DFT results

CaPbHfTiO6 (P-42c, #112); MACE-MPA-0 (machine-learned potential); atomic volume: 12.9 Å3/atom
Ti3Te4 (C2/m, #12), -0.5% equibiaxial strain in (001); PET-OMat-S (machine-learned potential); atomic volume: 24.3 Å3/atom
ordered Ga0.5Al0.5N (Pm, #6), +1.5% equibiaxial strain in (100); PET-OMat-S+D3(BJ) (machine-learned potential); atomic volume: 9.1 Å3/atom
ordered ZnS0.5Te0.5 (P3m1, #156); Stillinger-Weber (force field); atomic volume: 24.3 Å3/atom
AuGaTe2 (P3m1, #156); MACE-MPA-0 (machine-learned potential); atomic volume: 32.0 Å3/atom
RbAgIn2Br8 (P-1, #2), at a pressure of 4 GPa; PBEsol; atomic volume: 26.9 Å3/atom
CoPdNi2Ge4 (Pm), -2.4% biaxial strain in the (001) plane; PET-OMat-S (machine-learned potential); atomic volume: 14.0 Å3/atom
zinc-blende ZnS, uniaxial [001] strain of +1.6%; PBEsol; atomic volume: 19.3 Å3/atom [measured: unstrained ZnS (F-43m): volume = 19.78 Å³/atom (diffraction)]
ordered In0.6Al0.4P (I-4m2, #119); MACE-MPA-0+D3(BJ) (machine-learned potential); atomic volume: 23.4 Å3/atom
In2Hf2O7 (C2/m, #12); PBEsol; atomic volume: 15.0 Å3/atom
Zn7SSe6 (Imm2, #44), uniaxial [100] strain of +1.2%; PET-OMAD-S (machine-learned potential); atomic volume: 22.0 Å3/atom
Sr2TiPbO6 (P4/mmm, #123); SevenNet-0 (machine-learned potential); atomic volume: 14.0 Å3/atom
SrLaPd4As4 (C2/m, #12); SevenNet-l3i5 (machine-learned potential); atomic volume: 20.2 Å3/atom
MgZnSi2N4 (P21, #4), uniaxial [001] strain of -3%; PBE; atomic volume: 10.6 Å3/atom
monoclinic WO3 (P21/c, #14), +1% equibiaxial strain in (001); PET-OMat-S (machine-learned potential) (remark: doubtful); atomic volume: 14.6 Å3/atom [measured: unstrained WO3 (P21/c): volume = 13.24 Å³/atom (diffraction)]
Mg2TiSiO6 (R3), +1.6% biaxial strain in the (10-10) plane; r2SCAN; atomic volume: 9.7 Å3/atom